DFT results

According to PBEsol+DMFT, aluminum-site ruthenium (Ru_Al) in Zr3AlC2 MAX phase [P63/mmc, no. 194] (substitution level 1/6) has a largest paramagnetic-state d-shell local moment at long times of 0.200 Bohr magnetons and a largest unscreened (instantaneous) d-shell local moment of 1.511 Bohr magnetons.
According to DD-RSH-CAM, neutral antisite bismuth on the sulfur sublattice (Bi_S) in trigonal KBiS2 [P-3m1, no. 164] (36 atoms/cell) has a computed largest Eg near the Fermi energy of 0.888 eV and a largest atomic spin magnetic moment of 0.315 Bohr magnetons. In experiments on KBiS2 (R-3m), the optical gap is 1.55 eV (at room temperature, by diffuse reflectance, on a powder).
At the DFT-r2SCAN level, magnesium-site palladium (Pd_Mg) in spinel Mg2VO4 (substitution level 1/16) shows a lattice parameter a of 8.353 Å, a mean dopant–neighbour distance over the 6 closest atoms of 2.264 Å and a volume change per atom of 0.918 %.
At the DFT-PBEsol level, cobalt-site rhodium (Rh_Co) in tetragonal Co2CuSi2 [P4/mbm, no. 127] (substitution level 1/12) shows a density of states N(E) averaged over approximately EF ± 0.4 eV of 0.335 states/eV per atom.
According to DFT-PBEsol, tetragonal BaPt2As2(100) surface [I4/mmm, no. 139] (slab thickness = 6.7 Å) has a surface energy σ of 0.93 J/m2.
According to DFT-PBEsol, the (110) surface of WTiO4 [Pmc21] (3.6 Å film) has a valence band maximum below the vacuum level of 4.69 eV.
According to DFT-PBEsol, a neutral Ga vacancy in Ti2Pd2InGa [P-6m2] (36-atom cell) has a density of states N(E) averaged over approximately EF ± 0.4 eV of 0.735 states/eV per atom.
At the DFT-r2SCAN level, the (10-10) surface of YPt2Al [P63/mmc] (11.2 Å film) shows an electron work function of 3.67 eV.
At the vdW-DF2 level, aluminum-site gold (Au_Al) in β1-Cu3Al (substitution level 1/8) shows a density of states N(E) averaged over approximately EF ± 0.4 eV of 0.264 states/eV per atom.
At the DFT-PBEsol level, rhombohedral Mg2SeTe(10-10) surface [R-3m, no. 166] (slab thickness = 10.4 Å) shows an electron affinity (EA) of 3.95 eV.
At the DFT-PBEsol level, tetragonal ZrPd2Zn2(101) surface [P4/mbm, no. 127] (slab thickness = 10.6 Å) shows an electron work function of 4.09 eV.
According to DFT-HSE06, orthorhombic HfNb3CN2(100) surface [Imm2, no. 44] (slab thickness = 11.0 Å) has a computed energy gap of 0.00 eV.
According to DFT-HSE06, a neutral missing sulfur atom (v_S) (site 3 of 3) in triclinic BaCu2GeS3Se [P1, no. 1] (32-atom supercell, referenced to the pure elements) (remark: doubtful: it includes the strain energy of another functional's geometry) has a defect formation enthalpy ΔHf of 1.69 eV.
According to DFT-r2SCAN, a (001) film of CaInF6 (about 13 Å thick, with Cl for the outermost F) has a density of states N(E) averaged over approximately EF ± 0.2 eV of 1.984 states/eV per atom.
At the DFT-r2SCAN level, strontium-site calcium (Ca_Sr) in tetragonal Sr4SbAs [P4/mmm, no. 123] (substitution level 1/16) shows a density of states N(E) averaged over approximately EF ± 0.4 eV of 0.459 states/eV per atom.
At the vdW-DF-C09 level, tetragonal Ti2Nb2MoNi [P4mm, no. 99] (remark: doubtful: it includes the strain energy of another functional's geometry) shows an alloy formation enthalpy from the P4/mmm parent compounds Ti4MoNi and Nb4MoNi of -22.84 meV atom⁻¹.
According to DFT-PBEsol, tetragonal Ga5PAs4(100) surface [I-4m2, no. 119] (slab thickness = 7.9 Å) has a valence band maximum below the vacuum level of 5.02 eV.
According to DFT-r2SCAN, tetragonal SnSe [I4/m, no. 87] has a volume of 34.2 Å³ per atom. Experimentally, SnSe (Fm-3m) has a volume of 27.27 Å³/atom (diffraction).
At the DFT-r2SCAN level, tetragonal Ti3Mo2Co [P4/mmm, no. 123] shows a ΔEf of -0.16 eV per atom.
At the DFT-r2SCAN level, tantalum-site scandium (Sc_Ta) in tetragonal ZrTa4 [I4/m, no. 87] (substitution level 1/20) shows a density of states N(E) averaged over approximately EF ± 0.4 eV of 1.279 states/eV per atom.
According to DFT-HSE06, hexagonal SrTe(10-10) surface [P63/mmc, no. 194] (slab thickness = 8.0 Å) has a mean nearest-neighbour distance of 3.256 Å, a slab thickness between the outermost nuclei of 6.276 Å and a shortest interatomic distance d_min of 3.230 Å.
According to TM, cubic PdCu2Al [F-43m, no. 216] has a density of states N(E) averaged over approximately EF ± 0.2 eV of 0.328 states/eV per atom and a mean Fermi speed of 10.35 10⁵ m/s.
At the AK13 level, a neutral As vacancy (next to 3 Al and 1 In) in InAl3P2As2 [P3m1] (72-atom cell) shows a largest atomic spin magnetic moment of 0.204 Bohr magnetons.
At the DFT (LDA) level, a neutral missing zinc atom (v_Zn) (site 4 of 5) in triclinic Cd2HgZn5S8 [P1, no. 1] (32-atom supercell, referenced to the pure elements) (remark: doubtful: it includes the strain energy of another functional's geometry) shows a defect formation enthalpy ΔHf of 4.21 eV.
At the DFT-PBEsol level, tetragonal VHfTaC3(110) surface [I4mm, no. 107] (slab thickness = 4.4 Å) shows a computed energy gap of 0.00 eV.
According to optPBE-vdW, orthorhombic Fe2Pd7 [Fmmm, no. 69] (remark: doubtful: it includes the strain energy of another functional's geometry) has a ΔEf of -0.08 eV per atom.
According to DFT (LDA), a (110) film of Cs2In2As2S (about 12 Å thick (on the ordered crystal's own axes), with Tl for the outermost Cs) has an electron affinity (EA) of 3.65 eV.
At the DFT-HSE06 level, orthorhombic In2Al2GaP3S3 [Pmm2, no. 25] (remark: doubtful: it includes the strain energy of another functional's geometry) shows an alloy formation enthalpy from the Pmm2 parent compounds In2Ga3P3S3 and In2Al3P3S3 of -7.935 meV atom⁻¹.
According to DFT-PBEsol, trigonal RaSb2O6(10-11) surface [P-31m, no. 162] (slab thickness = 11.0 Å) (remark: doubtful: the cell isn't fully relaxed) has a surface energy σ of 0.78 J/m2.
According to r²SCAN+SOC, a neutral Sn vacancy (7-fold site) in Rh3Sn7 [Im-3m] (40-atom cell, Sn-rich) (remark: doubtful: it includes the strain energy of another functional's geometry) has a defect formation enthalpy ΔHf of 0.34 eV.
According to HSE06+D3(BJ), monoclinic ThSe2Cl2 [C2/m, no. 12] has a CBM effective mass of 0.43 m₀.
According to DFT-PBEsol, rhombohedral VMoF6 [R-3, no. 148] (remark: without LO-TO splitting) has a highest-frequency Γ mode without LO–TO splitting of 502 cm^-1.